Simulation summary

At the PET-MAD-S 1.6 (machine-learned potential) level, TiSiC<sub>2</sub> in Pmc2<sub>1</sub>, orthorhombic shows a lowest q = 0 optical phonon frequency ν<sub>opt</sub> (minus sign if imaginary) of 168.1 cm-1.
According to OFR2, WPt<sub>5</sub> in P4/mmm, tetragonal has a volume of 15 Å3/atom.
At the PBEsol level, RhPdIn<sub>2</sub> in Pm-3m, cubic (remark: doubtful) shows an energy per atom referenced to the Fm-3m atomic arrangement of -10.80 meV atom⁻¹.
At the WC level, RuIr in P-3m1 (-2% biaxial strain in the (0001) plane) shows an average v<sub>F</sub> of 5.261 10⁵ m/s.
At the LDA level, Sn<sub>3</sub>CdS<sub>4</sub> in Pm-3m, cubic shows a volume of 22 Å3/atom.
According to SevenNet-0 (machine-learned potential), Hg<sub>2</sub>Cd<sub>3</sub>S<sub>4</sub>Te in R3m, rhombohedral has a volume of 28 Å3/atom.
According to GW (G0W0 from HSE06), C<sub>12</sub>H<sub>14</sub>N<sub>4</sub>O<sub>6</sub>Hg in P-1, triclinic has a calculated band gap of 5.2 eV.
According to r2SCAN, Hf<sub>3</sub>B<sub>2</sub>N in P-3m1, trigonal (under uniaxial strain of +2.4% in the [0001] direction) has a lattice parameter along the a axis of 3.293 Å, a unit-cell parameter c of 8.475 Å, a D<sub>calc</sub> of 11.91 g/cm^3, a mean nearest-neighbor separation of 2.359 Å, a shortest bond length from B to its first coordination sphere of 2.387 Å and a longest B–neighbour distance in the first coordination sphere of 2.389 Å.
According to HISS, C<sub>2</sub>H<sub>4</sub>S<sub>2</sub> in Pna2<sub>1</sub>, orthorhombic (under an applied pressure of 4.5 GPa) has a calculated direct gap E<sub>g</sub>,dir of 3.522 eV.
According to r2SCAN, Co<sub>4</sub>Al<sub>2</sub>Si<sub>3</sub>Ge in Cm, monoclinic (under an applied pressure of 10 GPa) has a lattice parameter along the a axis of 11.30 Å, a b-axis lattice constant of 3.849 Å, a unit-cell parameter c of 6.671 Å, a D<sub>calc</sub> of 6.325 g/cm^3, a mean nearest-neighbor separation of 2.259 Å and a shortest bond length from Ge to its first coordination sphere of 2.254 Å.
At the HSE06+D3(BJ) level, C<sub>4</sub>H<sub>6</sub> in C2/m, monoclinic (-2.25% equibiaxial strain in (001)) shows a calculated direct gap E<sub>g</sub>,dir of 6.186 eV.
At the r2SCAN level, BaSr<sub>2</sub>RhO<sub>5</sub> in Immm, orthorhombic shows a lattice parameter along the a axis of 3.819 Å, a b-axis lattice constant of 6.004 Å, a unit-cell parameter c of 11.87 Å, a D<sub>calc</sub> of 6.049 g/cm^3 and a mean nearest-neighbor separation of 2.215 Å.
According to EV93, TiNbO<sub>4</sub> in I-4m2, tetragonal has a total magnetic moment per atom of 0.1 Bohr magnetons per atom.
According to PBEsol, Cs<sub>3</sub>NiO<sub>2</sub> in P4<sub>2</sub>/mnm, tetragonal has a volume of 26 Å3/atom.
At the HSE06 level, LaAlSiO in P6<sub>3</sub>mc, hexagonal (under an applied pressure of 7.5 GPa) shows a calculated direct gap E<sub>g</sub>,dir of 1.604 eV and a hole eff. mass (directional harmonic avg.) of 0.716 m_e.
According to SOGGA, Na<sub>2</sub>TeF<sub>6</sub> in P-31m, trigonal (P-31m site ordering, fraction of unlike pairs = 33%) has an absorption edge at α = 10 μm⁻¹ of 2.273 eV, a reflectivity at 589 nm of 21.31 %, a refractive index at 589 nm of 2.713, a 589 nm extinction coefficient of 0.060, a refractive index at 193 nm of 1.443 and a 193 nm extinction coefficient of 1.286.
At the TASK level, Sb<sub>3</sub>AlN<sub>2</sub>As<sub>2</sub> in P3m1, trigonal shows a calculated direct gap E<sub>g</sub>,dir of 0.356 eV.
At the LDA level, Sc<sub>9</sub>In<sub>2</sub>GaN<sub>3</sub> in P-3m1, trigonal shows a DOS within ~0.4 eV of E<sub>F</sub> of 0.459 states/eV per atom.
According to HSE06, Sc<sub>4</sub>C<sub>3</sub> in I-43d, cubic (ε<sub>biax</sub> = +1.5% in the (001) plane, all other strains zero) has a calculated direct gap E<sub>g</sub>,dir of 1.105 eV, a strain energy of 4.989 meV atom⁻¹ and a mean in-plane stress σ<sub>∥</sub> (positive = tensile) of 3.902 GPa.
According to r2SCAN, MgTaCoAu in P4mm, tetragonal (with the lattice vectors of MgTaPtAu) has a DOS within ~0.2 eV of E<sub>F</sub> of 0.746 states/eV per atom and an average v<sub>F</sub> of 3.229 10⁵ m/s.
When SrH2 (Pnma) is measured, the volume is 14.93 Å³/atom (293 K, diffraction). According to PBEsol, Ni2In-type strontium hydride has a volume of 13 Å3/atom.
At the GAM level, Y<sub>4</sub>GeBiSe<sub>2</sub> in Imma, orthorhombic (Imma site ordering, fraction of unlike pairs = 46%) (remark: doubtful: it includes the strain energy of another functional's geometry) shows an energy per atom referenced to the P2/m atomic arrangement of 0.247 meV atom⁻¹.
According to HSE06, NaLi<sub>2</sub>Rh<sub>3</sub>S<sub>6</sub> in R-3, rhombohedral (under uniaxial strain of +0.8% in the [0001] direction) has a conduction-band effective mass of 0.56 m_e.
At the rev-vdW-DF2 level, 1T-manganese ditelluride shows a lowest q = 0 optical phonon frequency ν<sub>opt</sub> (minus sign if imaginary) of 98.11 cm-1.
At the r2SCAN level, K<sub>2</sub>MnBr<sub>4</sub> in I4/mmm, tetragonal (remark: not the ground state; doubtful) shows a conduction-band effective mass of 1.13 m_e.
At the r2SCAN level, PdAuAg<sub>2</sub>Ga<sub>6</sub> in P2, monoclinic shows a DOS within ~0.2 eV of E<sub>F</sub> of 0.312 states/eV per atom.
At the LDA level, CdBiI in P2<sub>1</sub>/m, monoclinic shows a lowest q = 0 optical phonon frequency ν<sub>opt</sub> (minus sign if imaginary) of 25.71 cm-1.
At the r2SCAN level, PdCu<sub>2</sub>Zn<sub>2</sub> in R-3m, rhombohedral (with the lattice vectors of PdAu<sub>2</sub>Zn<sub>2</sub>) shows a reflectivity at 589 nm of 67.34 %, a refractive index at 589 nm of 1.299, a 589 nm extinction coefficient of 3.260, a refractive index at 193 nm of 1.118 and a 193 nm extinction coefficient of 1.635.
According to LDA, CuInBr4 in C2/m (+1.2% biaxial strain in the (100) plane) has a volume of 25 Å3/atom.
At the r2SCAN level, Pd<sub>2</sub>Cu<sub>2</sub>Ag<sub>3</sub> in Cm, monoclinic (+3% equibiaxial strain in (010)) shows a longest Cu–neighbour distance in the first coordination sphere of 3.078 Å and a (010) out-of-plane strain of -5.300 %.
According to r2SCAN+D3(BJ), HfSn2SSe5 in P3m1 (+1.5% uniaxial strain along [1-100], other dimensions held) has a conduction-band effective mass of 0.42 m_e.
According to GLLB-SC, B6As5Sb in Cm (+2% biaxial strain in the (001) plane) has a conduction-band effective mass of 0.30 m_e.